Task: estimate the SevenNet-l3i5 (machine-learned potential) result for ordered Ta₀.₅Nb₀.₅P (No. 7) (biaxially strained by +1.5% in the (001) plane).
Answer: volume 16.3 Å³/atom

Task: estimate the DFT-PBEsol result for CoAl (R-3m) (+1.5% uniaxial strain along [11-20]).
Answer: volume 12.0 Å³/atom

Task: estimate the PET-MAD-S 1.6 (machine-learned potential) result for Pd₃In₃Sn₂ (No. 160) (4 GPa).
Answer: volume 20.5 Å³/atom

Q: What does DFT-PBEsol give for scheelite-type PbWO₄?
A: The volume is 14.8 Å³/atom.
Measurements on PbWO4 (I41/a) find a volume of 14.91 Å³/atom (1 K, diffraction).

Q: What does PET-OMat-S (machine-learned potential) give for alpha-cristobalite GeO₂ (No. 92)?
A: The volume is 15.7 Å³/atom.
As measured, GeO2 (P42/mnm) has a volume of 9.23 Å³/atom (diffraction).

Q: What does DFT-PBEsol give for ordered W₀.₅Mo₀.₅ (No. 166)?
A: The volume is 15.9 Å³/atom.

Task: estimate the rev-vdW-DF2 result for Ge₄S₂SeTe (No. 6).
Answer: volume 23.5 Å³/atom

Q: What does PET-MAD-S 1.6 (machine-learned potential) give for HfN (No. 194)?
A: The volume is 11.5 Å³/atom.
Measurements on HfN (Fm-3m) find a volume of 11.53 Å³/atom (diffraction).

Q: What does WC give for ordered Ga₀.₅Al₀.₅Sb (No. 160)?
A: The volume is 28.8 Å³/atom.

Q: What does DFT-PBE give for YPbPS (P4/mmm)?
A: The volume is 24.6 Å³/atom.

Q: What does DFT-PBEsol give for TaSF2 (P4/mmm) (+2% biaxial strain in the (001) plane)?
A: The volume is 19.9 Å³/atom.

Task: estimate the GFN1-xTB (tight binding) result for 15R-SiC (R3m).
Answer: volume 11.3 Å³/atom
In experiments on SiC (P3m1), the volume is 10.34 Å³/atom (diffraction).